Computed values

According to DFT (PBEsol), monoclinic Rb4NiO4 (C2/m) has a magnetic moment per atom of 0.22 μ_B/atom.
According to BLYP, tetragonal HfTiRhAg3 (P4mm) has a magnetic moment per atom of 0.00 μ_B/atom.
According to hybrid DFT (HSE06), FeMoS4Cl (P4/nmm) has a magnetic moment per atom of 0.00 μ_B/atom.
According to DFT (r2SCAN), monoclinic TaVSi6C8 (Pm) (-1.5% uniaxial strain along [100]) has a magnetic moment per atom of 0.07 μ_B/atom.
At the rMS-RPBEl level, tetragonal FeIrPt6 (I4/mmm) shows a magnetic moment per atom of 0.58 μ_B/atom.
According to DFT (r2SCAN), TiAl3-type VPt3 (-2% uniaxial strain along [001]) has a magnetic moment per atom of 0.26 μ_B/atom. Experimentally, unstrained VPt3 (I4/mmm) has a saturation moment per atom of 0.025 μB (4.2 K, high-field magnetization to 150 kOe).
According to DFT (PBEsol), TiOsFeAl (F-43m) (+3.6% biaxial strain in the (001) plane, other dimensions held) has a magnetic moment per atom of 0.22 μ_B/atom.
At the AM05 level, triclinic Mg2CuAs2O8 (P-1) shows a magnetic moment per atom of 0.08 μ_B/atom.
According to hybrid DFT (HSE06), MnPd4Ag (P-1) (on the lattice of MnPd4Cu) has a magnetic moment per atom of 0.00 μ_B/atom.
According to hybrid DFT (HSE06), Cs2Li2RhO4 (Immm) (+2% biaxial strain in the (001) plane) has a magnetic moment per atom of 0.11 μ_B/atom.
At the DFT (LDA) level, monoclinic BiCrCl6 (C2) (spins up-up-down) shows a magnetic moment per atom of 0.12 μ_B/atom.
According to mTASK, monoclinic NaSr2Fe2N3 (C2/c) (-4.5% uniaxial strain along [100]) has a magnetic moment per atom of 0.00 μ_B/atom.
At the Hartree-Fock level, orthorhombic NiMoO4 (Cmcm) (spins up-down-up-down) shows a magnetic moment per atom of 0.00 μ_B/atom.
At the r2SCAN+rVV10 level, orthorhombic Ru2IrCo3Ni2 (Pmmm) (+1.5% biaxial strain in the (001) plane) shows a magnetic moment per atom of 1.14 μ_B/atom.
According to PBEsol+SOC, β-oxygen (O) has a magnetic moment per atom of 1.00 μ_B/atom.
According to DFT (LDA), tetragonal FeSnAl (I4mm) has a magnetic moment per atom of 0.32 μ_B/atom.